DFT results

1. Fe5AsN4 (I-4m2): r²SCAN+rVV10 formation energy per atom -0.10 eV/atom
2. KSr2Ti2OsO9 (P4mm): r²SCAN+U average volume per atom 12.0 Å3/atom
3. La3Re3O11 (Pn-3): PBEsol computed bandgap 0.00 eV
4. BaZr4Si2 (Pbcm): r²SCAN computed bandgap 0.00 eV
5. CaSn2Se4F2 (C2/m): r²SCAN total magnetic moment per atom 0.00 μB per atom
6. NiCo2SnO6 (R3): r²SCAN+U+rVV10 crystal density 6.68 g/cm³, signed distance to the hull of all other phases (positive above) 85 meV per atom
7. ErMn3B (P4mm): r²SCAN average volume per atom 14.5 Å3/atom
8. VSb2Se7 (C2/m): r²SCAN+rVV10 computed bandgap 0.00 eV
9. Ga3SbAs2 (C2): r²SCAN+rVV10 average volume per atom 24.4 Å3/atom
10. Ag4CoS3 (Pc): r²SCAN+rVV10 formation energy per atom -0.20 eV/atom
11. Rh2Si3Bi (Pm): r²SCAN average volume per atom 18.1 Å3/atom
12. Cr2RuSb6 (Pnnm): r²SCAN+rVV10 formation energy per atom -0.14 eV/atom
13. LaIn3O6 (P21/c): r²SCAN formation energy per atom -2.30 eV/atom
14. Co2CrSi (Fm-3m), (111) surface: r²SCAN γ_surf 2.82 J m-2
15. tetragonal Heusler Rh2FeSb: r²SCAN formation energy per atom -0.26 eV/atom
16. Rb2Cr2Te2S (P2/m): r²SCAN+rVV10 maximum local magnetic moment 3.38 μ_B, magnetisation μ_0M 0.00 T, energy by which FM order is favored over the best competing order -42 meV per magnetic atom
17. YCuZrS4 (Imma), (013) surface: r²SCAN (remark: may be polar) γ_surf 0.74 J m-2
18. Cu5CoSc6O13 (Amm2): r²SCAN+U G-modulus 49 GPa, Young's modulus 132 GPa
19. NbMnSi (P-62m), (20-21) surface: PBEsol γ_surf 2.72 J m-2
20. Mn2IrAl (P4/mmm): r²SCAN total magnetic moment per atom 0.05 μB per atom
21. Cu2PtRuO5 (P-1): r²SCAN (remark: the magnetic order is undecided) maximum local magnetic moment 0.82 μ_B, magnetisation μ_0M 0.06 T, magnitude of the spin polarization at the Fermi level 48 %
22. C18H16N4S2 (P2_1/c): HSE06+D3 average volume per atom 10.2 Å3/atom
23. Sn8SeS7 (R3): r²SCAN+rVV10 average volume per atom 26.3 Å3/atom
24. Ba2MnTaO6 (I4/mmm): r²SCAN+U maximum local magnetic moment 3.34 μ_B, magnetisation μ_0M 0.00 T, energy by which FM order is favored over the best competing order -9 meV per magnetic atom
25. Lu2B4O9 (C2): r²SCAN formation energy per atom -2.96 eV/atom
26. Co3Rh4Sb (P4/mmm): r²SCAN total magnetic moment per atom 0.42 μB per atom
27. Ba3ScInN4 (C2/c): r²SCAN+rVV10 total magnetic moment per atom 0.00 μB per atom
28. Zr5B4 (Immm): r²SCAN crystal density 6.28 g/cm³, signed distance to the hull of all other phases (positive above) 72 meV per atom, atomisation energy per atom 6.55 eV/atom, DOS at E_F 0.58 per eV per atom
29. Zn4MoN4 (R-3m): r²SCAN average volume per atom 11.5 Å3/atom
30. Li8MnCr(PO4)2P2 (P-4): HSE06 (remark: the magnetic order is undecided) maximum local magnetic moment 4.16 μ_B, magnetisation μ_0M 0.04 T
31. Bi3HfIr4O14 (R-3m): r²SCAN G-modulus 97 GPa, Young's modulus 254 GPa
32. PdTe (palladium monotelluride) (P4_2/mmc): r²SCAN computed bandgap 0.00 eV; vs experiment: PdTe (P63/mmc): band gap 0 eV (a metal, no gap)